Computed values

HSE gives LiMgAlF6 (P312) a V/N of 10.7 Å^3/atom.
r²SCAN predicts that B19′ ZrCu has a V/N of 17.4 Å^3/atom.
r²SCAN predicts that trigonal Cs2TcF6 (#164) has a V/N of 18.8 Å^3/atom. Measurements on it find a volume of 18.66 Å³/atom (200 K, diffraction).
r²SCAN predicts that orthorhombic TaNbReB (#63) has a V/N of 13.8 Å^3/atom.
r²SCAN+rVV10 predicts that triclinic CdSb6S8I4 (#2) has a V/N of 28.8 Å^3/atom. Experimentally, it has a volume of 28.40 Å³/atom (diffraction).
r²SCAN gives orthorhombic TlFeBr3 (#74) a V/N of 28.0 Å^3/atom.
GGA-PBE gives cubic LiPtAl2 (#225) a V/N of 14.1 Å^3/atom. In the lab, it shows a volume of 13.44 Å³/atom (diffraction).
r²SCAN+U predicts that Cs2NaCeF6 (Fm-3m) has a V/N of 19.5 Å^3/atom.
r²SCAN predicts that orthorhombic CeCo2Al6 (#51) has a V/N of 16.4 Å^3/atom.
r²SCAN predicts that tetragonal CrZnAl2 (#139) has a V/N of 14.6 Å^3/atom.
GGA-PBE predicts that C40 NbSi2 (#180) has a V/N of 14.7 Å^3/atom. In experiments on it, the volume is 14.60 Å³/atom (diffraction).
r²SCAN predicts that monoclinic Sr2ScRuO6 (#14) has a V/N of 12.7 Å^3/atom.
r²SCAN gives Mn5NbO12 (C2/m) a V/N of 9.8 Å^3/atom.
r²SCAN gives tetragonal MnFeAs (P4/nmm) a V/N of 14.7 Å^3/atom. Experimentally, MnFeAs (P4/nmm) has a volume of 14.00 Å³/atom (diffraction).
GGA-PBE gives monoclinic GaPO4 (#7) a V/N of 15.4 Å^3/atom. In the lab, GaPO4 (P3121) shows a volume of 12.74 Å³/atom (293 K, diffraction).
GGA-PBE gives Cd2Au2I5Br (F222) a V/N of 136.3 Å^3/atom.
r²SCAN gives cubic Mn4Ni5As4 (#215) a V/N of 14.0 Å^3/atom.
r²SCAN predicts that monoclinic PaP2 (#12) has a V/N of 21.4 Å^3/atom.
r²SCAN+U gives monoclinic CrMoF6 (#14) a V/N of 12.8 Å^3/atom.
r²SCAN gives Ca2LuTaO6 (P21/c) a V/N of 12.8 Å^3/atom.
r²SCAN predicts that tetragonal La2CdSb4 (#115) has a V/N of 30.7 Å^3/atom.
r²SCAN+U+rVV10 gives orthorhombic MoCl3 (#70) a V/N of 24.3 Å^3/atom. Experimentally, MoCl3 (C2/c) has a volume of 22.32 Å³/atom (diffraction).
r²SCAN gives LiSi2BN4 (Pmc21) a V/N of 8.3 Å^3/atom.
r²SCAN gives tetragonal Cs2PdI4Cl2 (#139) a V/N of 39.3 Å^3/atom.